DFT results

OFR2 predicts that B2 TiRu (-3% uniaxial deformation along [111]) has a volume of 14.1 Å³/atom. As measured, unstrained TiRu (Pm-3m) has a volume of 14.47 Å³/atom (diffraction).

DFT-PBEsol gives ruthenium tin phosphide (RuSn4P4) in P1 a volume of 21.7 Å³/atom.

EAM (force field) gives the Pt-Au compound PtAu2 in I4/mmm a volume of 16.4 Å³/atom.

DFT-PBEsol gives Fe2IrAl3 in P4/mmm a volume of 12.1 Å³/atom.

DFT-r2SCAN gives Ti4Ta4CrMo in P-1 (-2.4% biaxial strain in the (001) plane) a volume of 16.2 Å³/atom.

DFT-HSE06 gives ordered Ga0.75Al0.25P0.25Sb0.75 in Pmm2 a volume of 26.6 Å³/atom.

PET-MAD-S 1.6 (machine-learned potential) predicts that Hf4AlAsN2 in P-6m2 has a volume of 15.5 Å³/atom.

DFT-r2SCAN predicts that the Y-Pd-In compound YPd2In in P6_3/mmc (P = 9 GPa) has a volume of 18.8 Å³/atom.

DFT-PBEsol predicts that potassium silver oxide (K3AgO2) in Ibam has a volume of 20.1 Å³/atom. In the lab, K3AgO2 (P212121) shows a volume of 21.24 Å³/atom (diffraction).

DFT-r2SCAN gives BaPbCdO2Cl2 in Cm a volume of 23.1 Å³/atom.

DFT-HSE06 gives KTlPdCl3Br in Pm a volume of 32.5 Å³/atom.

OFR2 predicts that Sc3Sb2S in P-3m1 has a volume of 22.1 Å³/atom.